Calculated properties

1. chalcopyrite AgInS2 in I-42d, #122, Hf_Ag, 1 in every 8 substituted: r2SCAN lattice constant a 5.991 Å, lattice constant c 11.28 Å, mean distance from the doped site to its 4 nearest neighbours 2.395 Å, change in volume per atom 2.789 %
2. Ti8In2C3N3 in P-3m1, W substituting for Ti (next to 6 C), 3.12% W: r2SCAN lattice constant a 3.073 Å, lattice constant c 23.83 Å, mean distance from the doped site to its 6 nearest neighbours 2.178 Å, change in volume per atom -0.117 %
3. Cs2Pb2STe2 in C2/m, #12: r2SCAN lattice constant a 15.51 Å, lattice constant b 5.385 Å, lattice constant c 8.682 Å
4. Pd2Au7CuSn6 in Pm, #6: r2SCAN lattice constant a 8.069 Å, lattice constant b 4.272 Å, lattice constant c 9.472 Å, β of the conventional cell 101.8 °
5. SnTe2 in P63mc, #186: r2SCAN+D3(BJ) lattice constant a 4.149 Å, lattice constant c 12.78 Å
6. zinc-blende InN, Br_N, 1 in every 16 substituted: r2SCAN lattice constant a 5.090 Å, mean distance from the doped site to its 4 nearest neighbours 2.740 Å, change in volume per atom 5.563 %
7. Ti4C3Sb in P63/mmc: r2SCAN lattice constant a 3.149 Å, lattice constant c 23.23 Å
8. Pt2Se3Te in P2/m, #10, Br_Te, 1 in every 4 substituted: r2SCAN+rVV10 lattice constant a 6.571 Å, lattice constant b 3.790 Å, lattice constant c 10.65 Å, mean distance from the doped site to its 3 nearest neighbours 2.699 Å, change in volume per atom 0.388 %
9. Lu2Si2O7 in C2/m, #12, Rh_Si, 25% Rh substitution: HSE06 lattice constant a 6.635 Å, lattice constant b 9.133 Å, lattice constant c 4.772 Å, mean distance from the doped site to its 4 nearest neighbours 1.900 Å, change in volume per atom 1.893 %
10. CuIrS2 in P21/m, #11, Sn_Ir, 1 in every 8 substituted: r2SCAN lattice constant a 6.248 Å, lattice constant b 3.596 Å, lattice constant c 6.988 Å, mean distance from the doped site to its 6 nearest neighbours 2.587 Å, change in volume per atom 2.059 %
11. Ga2Al5P4Sb3 in R3m, #160, Sn_Al (site 1 of 5), 5% Sn substitution: r2SCAN lattice constant a 4.096 Å, lattice constant c 70.02 Å, change in volume per atom 0.880 %
12. YScInN3 in C2, #5, Cd_In (site 1 of 2), 1 in every 6 substituted: r2SCAN lattice constant a 5.740 Å, lattice constant b 10.00 Å, lattice constant c 5.737 Å, mean distance from the doped site to its 6 nearest neighbours 2.452 Å, change in volume per atom 0.371 %
13. Ga5PAs3Sb in R3m, #160, Te_As (site 1 of 3), 1 in every 12 substituted: r2SCAN lattice constant a 4.085 Å, lattice constant c 49.69 Å, mean distance from the doped site to its 4 nearest neighbours 2.698 Å, change in volume per atom 2.245 %
14. HfTiBr6 in P-31m, #162: r2SCAN+D3(BJ) lattice constant a 6.672 Å, lattice constant c 6.157 Å
15. Sr4Ag in R-3m, #166: PBEsol lattice constant a 8.721 Å, lattice constant c 10.67 Å
16. MgZnMo2N4 in P-3m1, P substituting for N (next to 3 Mg and 3 Mo), 1 in 16: r2SCAN lattice constant a 2.936 Å, lattice constant c 10.97 Å, mean distance from the doped site to its 6 nearest neighbours 2.308 Å, change in volume per atom 3.959 %
17. Fe3GaAl in R-3m: PBEsol lattice constant a 4.947 Å, lattice constant c 18.29 Å
18. Y6PAs5 in C2/m, #12: r2SCAN lattice constant a 7.106 Å, lattice constant b 12.31 Å, lattice constant c 7.106 Å
19. Ba3Ru2ZnO9 in P-3m1, #164, Re_Ru, 1 in every 4 substituted: r2SCAN lattice constant a 5.694 Å, lattice constant c 6.987 Å, change in volume per atom 0.930 %
20. orthorhombic MgGeN2 in Pna21, Cd substituting for Ge, 1 in 8: r2SCAN lattice constant a 5.585 Å, lattice constant b 6.659 Å, lattice constant c 5.208 Å, mean distance from the doped site to its 4 nearest neighbours 2.172 Å, change in volume per atom 3.162 %
21. KFe2Se3 in Cmcm, #63: PBEsol lattice constant a 8.758 Å, lattice constant b 11.24 Å, lattice constant c 5.284 Å, density 4.952 g/cm³, mean distance to the nearest neighbour 2.411 Å, shortest distance between two atoms 2.227 Å; vs lab value: a = 9.3, b = 11.41, c = 5.6 Å (5 K, time-of-flight neutron powder diffraction, on the paper's own axes)
22. AlB2-type TaB2 in P6/mmm, #191, Al_Ta, 25% Al substitution: r2SCAN lattice constant a 3.029 Å, lattice constant c 3.387 Å, mean distance from the doped site to its 12 nearest neighbours 2.423 Å, change in volume per atom -1.476 %
23. AlB2-type MgB2 in P6/mmm, Br substituting for B, 1 in 48: r2SCAN lattice constant a 3.100 Å, lattice constant c 3.543 Å, mean distance from the doped site to its 3 nearest neighbours 2.224 Å, change in volume per atom 2.999 %
24. Ru5Rh7 in P2/m, Ni substituting for Rh (next to 5 Rh and 7 Ru), 1 in 14: r2SCAN lattice constant a 5.344 Å, lattice constant b 3.774 Å, lattice constant c 8.470 Å, mean distance from the doped site to its 12 nearest neighbours 2.655 Å, change in volume per atom -0.847 %
25. Mg4Zn11FeSe8Te8 in P3m1, #156: r2SCAN lattice constant a 8.409 Å, lattice constant c 13.99 Å
26. NbMo3S4Se4 in P-6m2, #187, Cl_Se (next to 3 Nb), 1 in every 16 substituted: r2SCAN+D3(BJ) lattice constant a 3.266 Å, lattice constant c 25.21 Å, mean distance from the doped site to its 3 nearest neighbours 2.534 Å, change in volume per atom -0.248 %
27. B5P3AsSb in R3m, S substituting for P (site 3 of 3), 1 in 12: r2SCAN lattice constant a 3.357 Å, lattice constant c 40.96 Å, mean distance from the doped site to its 4 nearest neighbours 2.082 Å, change in volume per atom 0.068 %
28. NbWB in Cmcm: r2SCAN lattice constant a 3.261 Å, lattice constant b 14.95 Å, lattice constant c 3.178 Å, density 12.33 g/cm³, mean distance to the nearest neighbour 2.260 Å, shortest distance between two atoms 1.893 Å
29. BaFeTeO6 in P312: r2SCAN lattice constant a 5.090 Å, lattice constant c 5.805 Å
30. Au7AgSn2Sb2 in C2/m, #12, Al_Sn, 1 in every 8 substituted: PBEsol lattice constant a 5.686 Å, lattice constant b 5.689 Å, lattice constant c 16.49 Å, mean distance from the doped site to its 5 nearest neighbours 2.571 Å, change in volume per atom -0.881 %
31. SrAg7Zn5 in C2, Cd substituting for Zn (next to 6 Ag and 4 Zn), 1 in 10: r2SCAN lattice constant a 10.77 Å, lattice constant b 9.399 Å, lattice constant c 5.223 Å, mean distance from the doped site to its 10 nearest neighbours 2.873 Å, change in volume per atom 1.598 %
32. La2Ni3IrSn4 in C222, #21: PBEsol lattice constant a 6.266 Å, lattice constant b 6.278 Å, lattice constant c 10.26 Å